With r2SCAN+D3(BJ)-ATM, we obtain for In3GaO6 (space group R32) a volume of 11.9 Å³ per atom.
With GGA-PBE, we obtain for rocksalt TlI a volume of 45.2 Å³ per atom. Experiment gives TlI (Pm-3m) a volume of 36.99 Å³/atom (diffraction).
Calculations on rocksalt MgS (-1.5% uniaxial strain along [001]) with RPBE yield a volume of 18.2 Å³ per atom. Experimentally, unstrained MgS (Fm-3m) has a volume of 17.61 Å³/atom (diffraction).
With Tersoff (force field), we obtain for Si3Ge5 (space group P-43m) (+0.5% biaxial strain in the (001) plane) a volume of 21.7 Å³ per atom.
Calculations on GaAl3As2Sb2 (space group P3m1) with r²SCAN yield a volume of 26.1 Å³ per atom.
Calculations on Ge3Si2C (space group P3m1) (-1% biaxial strain in the (0001) plane) with MACE-MPA-0 (machine-learned potential) yield a volume of 18.1 Å³ per atom.
Calculations on ScAlO3 (space group Pm-3m) with GGA-PBEsol yield a volume of 9.5 Å³ per atom. In experiments on ScAlO3 (Pnma), the volume is 9.30 Å³/atom (diffraction).
Calculations on CsMn2O3 (space group R-3m) with PBE+U yield a volume of 19.6 Å³ per atom.
With GGA-PBE, we obtain for Cs2AgScCl6 (space group P-3m1) a volume of 31.3 Å³ per atom.
With PBE+U, we obtain for RbFeTiO4 (space group Imm2) a volume of 19.8 Å³ per atom.
With GGA-PBE, we obtain for Fe2BSb (space group P21) (+1.5% biaxial strain in the (001) plane) a volume of 14.1 Å³ per atom.
With PET-OMat-S (machine-learned potential), we obtain for InBN2 (space group R3m) a volume of 10.8 Å³ per atom.